Simulation summary

formula & symmetry & case & method & remark & magnetization M [μ_B/atom] & expt. \\
\hline
MoReTe$_{4}$ & #187 & - & PBE+D3(BJ) & - & 0.09 & - \\
Ni4Sn2As2O13 & Imm2 & - & PBE+U & - & 0.00 & - \\
Co$_{4}$InGa & #187 & - & DFT (PBE) & - & 0.64 & - \\
awaruite (FeNi$_{3}$) & - & +1.5% uniaxial strain along [001] & DFT (PBEsol) & - & 1.19 & unstrained FeNi3 (Pm-3m): saturation moment per atom 1.183 μB (magnetic induction) \\
ScHfMn$_{4}$ & #216 & - & rev-vdW-DF2 & - & 0.31 & - \\
Fe$_{6}$PtAg & #123 & - & DFT (PBEsol) & - & 2.00 & - \\
CoCu2Al2 & R3m & -1% biaxial strain in the (0001) plane & DFT (PBE) & - & 0.19 & - \\
VFeP$_{2}$S$_{6}$ & #5 & +2% biaxial strain in the (001) plane, other dimensions held & DFT-LDA & - & 0.10 & - \\
Na2LiNi3O6 & P-1 & -3% biaxial strain in the (010) plane & RPBE & - & 0.25 & - \\
VTaO$_{4}$ & #109 & - & HSE06 hybrid DFT & - & 0.33 & - \\
Na$_{2}$Cr$_{2}$MnO$_{7}$ & #113 & - & r2SCAN meta-GGA & - & 0.58 & - \\
TiTaCo$_{3}$Al$_{3}$ & #115 & - & DFT (PBEsol) & - & 0.04 & - \\
Fe$_{2}$Se$_{3}$O$_{9}$ & #176 & +3% uniaxial strain along [0001] & LDA+U & not the ground state & 0.71 & - \\
CsNaCoO2 & Cccm & - & r2SCAN meta-GGA & - & 0.00 & - \\
KNiZrF7 & Cmcm & - & PBE+U & - & 0.20 & - \\
BiVS4 & P-6m2 & - & DFT (PBEsol) & - & 0.12 & - \\
Co$_{3}$Fe & #221 & - & DFT (PBE) & - & 1.86 & - \\
MnPdF$_{4}$ & #65 & spins alternating (001) planes & DFT (PBEsol) & - & 0.00 & - \\
Co$_{9}$PtNi$_{2}$ & #123 & +3% biaxial strain in the (001) plane & DFT-LDA & - & 1.35 & - \\
Zr$_{2}$WVO$_{8}$ & #65 & - & DFT (PBEsol) & - & 0.25 & - \\
L12 MnNi3 & Pm-3m & - & MS2 & - & 1.37 & saturation moment per atom 1.02 μB (atomically ordered) \\
bcc elemental iron & - & - & DFT (PBE) & - & 2.16 & saturation moment per atom 2.2 μB (bcc) \\
In$_{2}$CrF$_{5}$ & #63 & - & r2SCAN meta-GGA & - & 0.00 & - \\
MnFeSSe & - & two-dimensional crystal, +2.4% uniaxial strain in its plane, at right angles to a shortest lattice vector & DFT (PBEsol) & doubtful & 0.29 & - \\